{"formula": "intermetallic RuIr3", "sg": "No. 139", "case": "Pd_Ru defect, 1-in-8 replacement", "xc": "AM05", "remark": "doubtful: it includes the strain energy of another functional's geometry", "substitution energy E_sub [eV]": 0.46}
{"formula": "intermetallic Sc2Hf2Co3", "sg": "No. 166", "case": "Nb_Sc defect, 1-in-8 replacement", "xc": "r2SCAN+SOC", "N(E) within ~0.4 eV of EF [states/eV per atom]": 0.590}
{"formula": "Fe2Pt2Ni5", "case": "(100) film, about 12 Å thick (on the ordered crystal's own axes)", "xc": "GGA-PBEsol", "work function [eV]": 5.08}
{"formula": "Ag2GaAl4", "sg": "R-3m", "xc": "r²SCAN", "average volume per atom [Å3/atom]": 16.5}
{"formula": "zirconium cobalt germanide (ZrCoGe)", "sg": "No. 129", "case": "(100) face, t_film = 13.3 Å", "xc": "GGA-PBEsol", "work function [eV]": 3.90}
{"formula": "rock-salt YN", "xc": "GGA-PBEsol", "average volume per atom [Å3/atom]": 14.3, "experimental value": "volume = 14.50 Å³/atom (diffraction)"}
{"formula": "intermetallic MgSc3Zn", "case": "thin film exposing the (010) face, ~10 Å slab cut parallel to {001} of the tetragonal parent structure, with Li occupying the outermost Sc sites", "xc": "HSE", "theoretical bandgap [eV]": 0.00}
{"formula": "scandium manganese gallium carbide (Sc2Mn2Ga2C)", "sg": "No. 12", "case": "(100) face, t_film = 13.0 Å", "xc": "GAM", "N(E) within ~0.2 eV of EF [states/eV per atom]": 0.837, "spin polarization P close to the Fermi level [%]": -18.32, "largest single-site spin moment (m_max) [μB]": 4.007}